1. rutile TiO2 (P42/mnm): LDA calculated min. direct gap 1.775 eV; vs lab value: smallest direct gap 3.2 eV (rutile)
2. Al8Te2Se5S, sheet: HSE06@PBE calculated min. direct gap 2.471 eV
3. Sb4S3SeTe2, sheet, in-plane uniaxial ε = +1.2%, ⊥ shortest lattice translation: PBEsol calculated min. direct gap 1.032 eV
4. BiF3 (Pm-3m): r²SCAN calculated min. direct gap 3.509 eV
5. trigonal Ge2Y2Te5 (P-3m1): rev-vdW-DF2 calculated min. direct gap 0.944 eV
6. trigonal WMoSe3Te (P3m1), +1.6% (0001) biaxial strain, out-of-plane dimension fixed: HSE06@PBE calculated min. direct gap 1.337 eV
7. tetragonal Pb2SSe (P4/mmm): PBEsol (remark: doubtful: the gap is so narrow that the bands may be crossed or inverted) calculated min. direct gap 0.076 eV; vs lab value: PbS0.5Se0.5 (alloy, Fm-3m): band gap 0.33 eV (300 K)
8. rhombohedral KLiTaNbO6 (R3): PBE0@PBE calculated min. direct gap 5.196 eV
9. monoclinic CdTiSi2O7 (C2): revPBE calculated min. direct gap 2.890 eV
10. monoclinic NaAgIn2S4 (C2/m), P = 2 GPa: HSE06@PBE calculated min. direct gap 2.139 eV
11. trigonal PtAsF (P3m1), P = 2 GPa: HSE06 calculated min. direct gap 2.087 eV
12. YInGa2Al2P6 (Cm): PBE calculated min. direct gap 1.304 eV
13. rhombohedral BiSb3Se3Te3 (R3m), +2.4% (001) biaxial strain, out-of-plane dimension fixed: vdW-DF2 calculated min. direct gap 0.162 eV
14. W4S5Se3 (Cm), +2% biaxial strain in the (100) plane: GFN1-xTB (tight binding) calculated min. direct gap 1.785 eV
15. monoclinic Ga3PAs2 (Cm): HSE06@PBE calculated min. direct gap 1.320 eV
16. Ba4GaTaO8 (C2/m): HSE06@PBE calculated min. direct gap 5.007 eV
17. GaS, sheet, +3% biaxial strain in its plane: LAK calculated min. direct gap 2.643 eV
18. trigonal TiSiC2 (P3m1), biaxially strained by +1.2% in the (0001) plane: WC calculated min. direct gap 1.240 eV
19. rhombohedral Ru4Ge3Si (R3), biaxially strained by -1% in the (0001) plane: PBE0@PBE (remark: doubtful: the step to a band edge, which was taken from another method's bands, may not hold here) calculated min. direct gap 0.851 eV
20. tetragonal silicon dioxide (I41/amd), P = 8 GPa: HSE06@PBE calculated min. direct gap 9.439 eV; vs lab value: SiO2 (P42/mnm) at ambient pressure: optical gap 8.75 eV (single crystal, 290 K, optical absorption threshold)
21. trigonal InGaAlP3 (P3m1): GW (G0W0 from PBE) calculated min. direct gap 1.633 eV
22. ScGe2SbTe5 (P3m1), +1.5% biaxial strain in the (0001) plane: GW (G0W0 from PBEsol) calculated min. direct gap 0.579 eV
23. HSnPO3, sheet: HSEsol calculated min. direct gap 5.197 eV
24. Ba3ZrTi2O9 (P4mm): r²SCAN calculated min. direct gap 2.413 eV